Simulation summary

- antifluorite sodium selenide, neutral hydrogen interstitial (H_i), supercell of 24 atoms: GW (G₀W₀@r2SCAN) calculated largest spacing between adjacent energy levels near the Fermi level 2.283 eV, calculated occupied-unoccupied gap 2.283 eV
- delafossite copper gallium oxide, molybdenum at the gallium position (MoGa), 14.3% Mo substitution: GW (G₀W₀@r2SCAN) calculated largest spacing between adjacent energy levels near the Fermi level 1.983 eV, calculated occupied-unoccupied gap 1.983 eV; vs observed: undoped CuGaO2 (R-3m): band gap 2.55 eV (powder, optical absorption)